Within PBEsol, SrSnO3 (strontium stannate) in No. 74 is found to have a cell volume per atom of 13.3 Å^3/atom. Measurements on SrSnO3 (Pnma) find a volume of 13.13 Å³/atom (diffraction).
Within PBEsol, Ge3Si11 in No. 160 (-0.5% uniaxial strain along [0001]) is found to have an energy relative to the unstrained structure of 0.302 meV/atom and a σ (uniaxial, tension positive) of -0.911 GPa.
WSnO5 in No. 26 (+3% biaxial strain in the (100) plane) was studied in PBEsol, where its cell volume per atom equals 17.5 Å^3/atom.
Ti3Hf3C4Si2 in P3m1 was studied in SevenNet-l3i5 (machine-learned potential) (remark: without LO-TO splitting), where its top zone-centre optical mode equals 635 1/cm.